{"formula": "2H-CuAlO2", "sg": "P63/mmc", "case": "+0.5% biaxial strain in the (10-10) plane", "xc": "HSE", "unit-cell edge length c [Å]": 11.36, "mass density [g/cm3]": 5.056, "average nearest-neighbour interatomic distance [Å]": 1.883, "minimum distance from Al to its nearest neighbors [Å]": 1.907, "longest Al–X distance (X = first-shell neighbor) [Å]": 1.915, "relative change in the (10-10) interplanar spacing [%]": -0.239, "observed": "unstrained CuAlO2 (P63/mmc): a = 2.858, c = 11.293 Å (diffraction); unstrained CuAlO2 (delafossite, R-3m): density 5.06 g/cm³"}
{"formula": "Ba2IrPtIn4", "sg": "Amm2", "xc": "r²SCAN", "remark": "doubtful", "unit-cell edge length c [Å]": 11.65, "minimum distance from Ba to its nearest neighbors [Å]": 3.149}